Computed values

Zr$_{2}$NbRu$_{3}$Si$_{3}$ in #38 by PET-OMat-S (machine-learned potential) -> bulk elastic modulus 192 GPa
YScO3 in P63/mmc by PET-OMat-S+D3(BJ) (machine-learned potential) -> V/N 13.5 Å³/atom
ZrMo3N4 in P-3m1, at 9 GPa by revTPSS -> calculated band gap 0.00 eV
SnMoTe$_{4}$, free-standing 2D crystal by SevenNet-0 (machine-learned potential) (remark: without LO-TO splitting) -> ω$_{max}$(Γ) 171 cm⁻¹
CaSe in #225 by MS2 -> V/N 26.2 Å³/atom
B33 TiNi by r²SCAN -> V/N 13.5 Å³/atom [observed: TiNi (P21/m): volume = 13.70 Å³/atom (diffraction)]
Cd$_{2}$ZnF$_{6}$ in #71, at 3 GPa by rev-vdW-DF2 -> electron effective mass m* 0.38 mₑ
CrPtSi in #62 by GGA-PBE -> V/N 14.5 Å³/atom
rock-salt SnTe, ε = +2.4% along [110], all other strain components zero by r²SCAN -> mean NN distance 3.188 angstrom, d$_{min}$(Sn–first shell) 3.188 angstrom, longest Sn–neighbour distance in the first coordination sphere 3.226 angstrom
InTaSe$_{4}$ in #10 by GGA-PBE (remark: doubtful: it includes the strain energy of another functional's geometry) -> E$_{f}$ -0.55 eV/atom
Ti$_{2}$W$_{2}$MoS$_{10}$, free-standing 2D crystal by r²SCAN -> ionization potential 6.24 eV
Ga2LuAlO6 in R3 by MACE-MPA-0 (machine-learned potential) -> minimum optical phonon frequency ω$_{min}$ at the Γ point (imaginary modes negative) 139.1 cm⁻¹
Cd$_{3}$Zn$_{3}$S$_{5}$Se in #25 by GGA-PBEsol -> a-axis lattice constant 3.680 angstrom, b 5.313 angstrom, c 11.18 angstrom, ρ 5.868 g/cm^3, mean NN distance 2.551 angstrom
Ti$_{2}$CrN$_{3}$ in #12, strained +4.5% in shear between [010] and [001] by r²SCAN -> net spin moment 0.25 μB/atom
CoAgBi$_{4}$ in #14 by BLYP -> density of states N(E) averaged over approximately E$_{F}$ ± 0.4 eV 0.666 states/eV per atom
SnGeBi$_{2}$Te$_{5}$ in #160 by vdW-DF-cx (remark: doubtful: it includes the strain energy of another functional's geometry) -> E$_{f}$ -0.21 eV/atom
AgBiCr$_{2}$O$_{8}$ in #82 by GGA-PBEsol -> V/N 12.2 Å³/atom [observed: volume = 12.94 Å³/atom (diffraction)]
Hf$_{3}$SnO$_{8}$ in #65 by r²SCAN -> V/N 10.7 Å³/atom
PbSiP$_{2}$ in #160 by rev-vdW-DF2 -> ρ 4.698 g/cm^3, mean NN distance 2.356 angstrom, a-axis lattice constant 3.760 angstrom, c 25.74 angstrom, avg. 1NN shell distance (P site) 2.325 angstrom
ordered In$_{0.5}$Ga$_{1.5}$O$_{3}$ in #8, (010) plane strained biaxially by +4.5% by MACE-MPA-0 (machine-learned potential) -> V/N 12.7 Å³/atom
ordered In$_{0.5}$Ga$_{0.5}$N in #156, (0001) plane strained biaxially by +2% by PET-OMat-S (machine-learned potential) -> energy relative to the unstrained structure 9.503 meV/atom, ⟨σ$_{∥}$⟩ (tension positive) 5.191 GPa
KTlTeCl$_{6}$ in #131, at 1.5 GPa by LDA -> volume change -4.851 %
ordered ScSbSe0.5S0.5Te2 in Imm2 by GGA-PBE -> V/N 28.7 Å³/atom
SrRuO$_{3}$ in #127 by LDA (remark: doubtful) -> spin polarization near E$_{F}$ -17.87 %
NbW in #141 by GGA-PBE -> V/N 16.9 Å³/atom
KGaSSe, free-standing 2D crystal by WC -> density of states N(E) averaged over approximately E$_{F}$ ± 0.2 eV 1.392 states/eV per atom
Tl3SbS3 in R3m by GGA-PBEsol -> a-axis lattice constant 9.378 angstrom, c 7.368 angstrom, ρ 7.377 g/cm^3, mean NN distance 2.685 angstrom, d$_{min}$(Sb–first shell) 2.458 angstrom, longest Sb–neighbour distance in the first coordination sphere 2.458 angstrom [observed: a = 9.519, c = 7.364 Å (diffraction)]
VTiSi2 in Cmmm by GGA-PBE -> E$_{f}$ -0.41 eV/atom
Sc$_{2}$InGaO$_{6}$ in #146 by SCAN -> electron effective mass m* 0.42 mₑ
otavite (CdCO3) in R-3c, -1.5% biaxial strain in the (10-10) plane by GGA-PBE -> directionally averaged hole effective mass (harmonic mean) 1.710 mₑ, energy relative to the unstrained structure 2.377 meV/atom, ⟨σ$_{∥}$⟩ (tension positive) -1.876 GPa
delafossite ScCuO$_{2}$ in #166 by HSE06+D3(BJ)-ATM -> calculated band gap 3.59 eV [observed: optical gap = 3.88 eV (3-layer polytype, powder, UV-vis absorption spectra)]
ordered AlP$_{0.8}$As$_{0.2}$ in #82 by PET-OMAD-S (machine-learned potential) (remark: without LO-TO splitting) -> ω$_{max}$(Γ) 427 cm⁻¹